Computed values

CeFe2Al3 (space group No. 191) was studied in SevenNet-0 (machine-learned potential) (remark: not the ground state), where its average volume per atom equals 16 Å^3/atom.
NaInSb (space group No. 1) was studied in DFT (LDA), where its average volume per atom equals 29 Å^3/atom.
Within PET-OMat-S (machine-learned potential), ordered CdS0.5Te0.5 (space group No. 26) is found to have an average volume per atom of 31 Å^3/atom.
TiTaRe3 (space group No. 42) ((001) plane strained biaxially by -2.4%) was studied in DFT (r2SCAN), where its average volume per atom equals 15 Å^3/atom.
VFe5Al4 (space group No. 123) was studied in SevenNet-l3i5 (machine-learned potential), where its average volume per atom equals 12 Å^3/atom.
Within DFT (r2SCAN), LaMg2Si2 (space group No. 164) is found to have an average volume per atom of 25 Å^3/atom.
Hg2Mg3SSe4 (space group R3m) (+0.8% uniaxial strain along [0001]) was studied in PET-MAD-S 1.6 (machine-learned potential), where its average volume per atom equals 27 Å^3/atom.
r-BN (space group R3m) was studied in optB88-vdW, where its average volume per atom equals 9 Å^3/atom. When BN (F-43m) is measured, the volume is 5.91 Å³/atom (diffraction).
Mg2GeO4 (space group No. 227) (pressurized to 2.5 GPa) was studied in DFT (PBEsol), where its average volume per atom equals 10 Å^3/atom. Measurements on Mg2GeO4 (Fd-3m) at ambient pressure find a volume of 10.01 Å³/atom (diffraction).
ThSi2-type YSi2 (space group No. 141) was studied in DFT (PBEsol), where its average volume per atom equals 19 Å^3/atom. In the lab, YSi2 (P6/mmm) shows a volume of 17.53 Å³/atom (diffraction).
Within SevenNet-0 (machine-learned potential), Li6PSe5Cl (space group F-43m) is found to have an average volume per atom of 24 Å^3/atom.
Within DFT (r2SCAN), Ca4Ag3Ge (space group No. 166) is found to have an average volume per atom of 25 Å^3/atom.
C10H2I2O2S2 (space group P21/c) (at 4.5 GPa) was studied in r2SCAN+D3(BJ), where its average volume per atom equals 13 Å^3/atom. As measured, C10H2I2O2S2 (P21/c) at ambient pressure has a volume of 16.37 Å³/atom (93 K, diffraction).
CH4N2Se (space group No. 26) was studied in r2SCAN+D3(BJ), where its average volume per atom equals 12 Å^3/atom.
Within PET-OMAD-S (machine-learned potential), fluorite-type MgF2 (space group Fm-3m) is found to have an average volume per atom of 10 Å^3/atom. In the lab, MgF2 (P42/mnm) shows a volume of 10.88 Å³/atom (diffraction).
Within DFT (r2SCAN), Ba3InO4F (space group No. 140) is found to have an average volume per atom of 18 Å^3/atom.
Within hybrid DFT (HSE06), ordered In0.8Al0.2N (space group No. 8) is found to have an average volume per atom of 14 Å^3/atom.
Zr4SiN5 (space group No. 166) (pressurized to 4 GPa) was studied in CHGNet 0.3.0 (machine-learned potential), where its average volume per atom equals 11 Å^3/atom.
Within DFT (r2SCAN), Ti4IrRh3As4 (space group P-43m) is found to have an average volume per atom of 17 Å^3/atom.
Pt2AgCu3 (space group No. 123) was studied in hybrid DFT (HSE06), where its average volume per atom equals 14 Å^3/atom.
Mg2ScTiIr2Zn2 (space group P-4m2) was studied in rev-vdW-DF2, where its average volume per atom equals 16 Å^3/atom.
Within WC, SrPS4 (space group No. 2) is found to have an average volume per atom of 24 Å^3/atom.
ZrTa2S2Se4 (space group No. 156) was studied in r2SCAN+D3(BJ), where its average volume per atom equals 23 Å^3/atom.
Zr2Au4Cd3 (space group P-3m1) was studied in DFT (r2SCAN), where its average volume per atom equals 19 Å^3/atom.
Sn6Te5Se (space group C2/m) was studied in DFT (PBEsol), where its average volume per atom equals 30 Å^3/atom.
GeCl2Br2 (space group C2/c) (at 4.5 GPa) was studied in r2SCAN+D3(BJ), where its average volume per atom equals 24 Å^3/atom.
ordered AlAs0.8Sb0.2 (space group No. 44) ((001) plane strained biaxially by +2.4%) was studied in hybrid DFT (HSE06), where its average volume per atom equals 25 Å^3/atom.
NiPtAu2Ag4 (space group Pm) (-1.5% biaxial strain in the (001) plane) was studied in DFT (PBEsol), where its average volume per atom equals 15 Å^3/atom.
Within SevenNet-0+D3(BJ) (machine-learned potential), C4H12Br4CuN2 (space group No. 15) (remark: doubtful: it relaxed to a cell whose proportions differ from the given one's by over 8%) is found to have an average volume per atom of 12 Å^3/atom.
Within DFT (PBEsol), Mn2O3 (space group No. 148) is found to have an average volume per atom of 10 Å^3/atom. As measured, it has a volume of 9.87 Å³/atom (diffraction).
Within DFT (PBEsol), Pb2YNbO6 (space group No. 12) ((001) plane strained biaxially by +0.8%) is found to have an average volume per atom of 14 Å^3/atom.
Within PET-OMat-S+D3(BJ) (machine-learned potential), C6Br4O6Ru2 (space group C2/m) is found to have an average volume per atom of 20 Å^3/atom.